Computed values

CsTlTcFCl5 (space group Imm2) / mBEEF / computed band gap 0.00 eV
Ti4AuZnC2 (space group P-6m2), (11-20) surface, 4.5 Å film / HISS / computed band gap 0.00 eV
Fe2PtAu (space group P4/mmm) / rMS-RPBEl / computed band gap 0.00 eV
AuPt (space group P63/mmc), (10-10) slab, d_slab = 9.7 Å / HISS / computed band gap 0.00 eV [experiment: bulk Au0.5Pt0.5 (alloy): band gap = 0 eV (metallic, no gap)]
NbTa2P (space group Cmcm), (0 1 0) slab, d_slab = 9.6 Å / r2SCAN+SOC / computed band gap 0.00 eV
NiHfGe (space group F-43m) / PBEsol / computed band gap 0.61 eV
PtVHf2 (space group P4/mmm), (1 1 0) slab, d_slab = 4.6 Å / vdW-DF2 / computed band gap 0.00 eV
GaCuAu2Sc4 (space group R-3m), (11-20) slab, d_slab = 11.7 Å / HSE12s / computed band gap 0.00 eV
BiCaO2Cl (space group P21/m), (0 0 1) slab, d_slab = 14.9 Å / SCAN+rVV10 / computed band gap 4.15 eV
Mn3NaO6 (space group C2/m), (0 1 0) slab, d_slab = 12.6 Å / HISS / computed band gap 2.32 eV
SrRbCsSe2O8 (space group R3m) / mBEEF / computed band gap 4.83 eV
Ba2P (space group Fd-3m), (0 0 1) slab, d_slab = 13.1 Å / WC / computed band gap 0.00 eV
FeB-type ZrSi, (1 1 0) slab, d_slab = 5.0 Å / r2SCAN+SOC / computed band gap 0.00 eV [experiment: bulk ZrSi (B27, Pnma): band gap = 0 eV (metallic, no gap)]
SnZrSSe3 (space group Pm), two-dimensional crystal, 2 layers thick / rev-vdW-DF2 / computed band gap 0.54 eV
Co5Ni (space group P-62m), (10-10) surface, 11.1 Å film / HSE06 / computed band gap 0.00 eV
Al2InZn2 (space group I4/mmm) / r2SCAN / computed band gap 0.00 eV
AgScSe2 (space group P212121) / HSE06 / computed band gap 1.73 eV
AlCu2Ca (space group P63/mmc) / PBEsol / computed band gap 0.00 eV
Sc4Zr (space group I4/m), (110) surface, 5.1 Å film / r2SCAN+SOC / computed band gap 0.00 eV
ZrHfLiN3 (space group C2/m) / HSE06 / computed band gap 2.82 eV
Mg2SiO4 (space group Fd-3m) / HSE06 / computed band gap 7.01 eV [experiment: Mg2SiO4 (Pnma): optical gap = 8.4 eV (optical absorption and reflectivity)]
CdAl4P4S (space group Cm) / LDA / computed band gap 1.59 eV
TlFeBr3 (space group Pnma), (010) surface, 3.8 Å film / PBEsol+SOC / computed band gap 0.28 eV
NiPt2PdS8 (space group C2/m) / HSE06+D3 / computed band gap 0.73 eV
MnMg3O4 (space group I4/mmm), (1 0 0) slab, d_slab = 8.5 Å / HSE06 (remark: not the ground state) / computed band gap 1.86 eV
PbO2, (010) slab, ≈15-Å-thick layer / HSE12+SOC / computed band gap 1.33 eV
Bi2SnHg, (11-20) slab, approximately 9 Å thick, {110} in cubic notation, with zinc replacing the outermost mercury / HSE06 / computed band gap 0.00 eV
AlCoIrMg (space group F-43m), (1 1 0) slab, d_slab = 4.2 Å / HSE06 / computed band gap 0.00 eV
Ru2MgBaO8 (space group I-4) / TASK (remark: doubtful: the gap is so narrow that the bands may be crossed or inverted) / computed band gap 0.07 eV
Ti2Cu3Si (space group P63/mmc), (10-10) surface, 12.6 Å film / HSE06 / computed band gap 0.00 eV
RuSbAs (space group P21/c), (0 1 0) slab, d_slab = 12.8 Å / LDA (remark: doubtful: the gap is so narrow that the bands may be crossed or inverted) / computed band gap 0.06 eV
Ti5Fe4Ga (space group P4/mmm) / r2SCAN / computed band gap 0.00 eV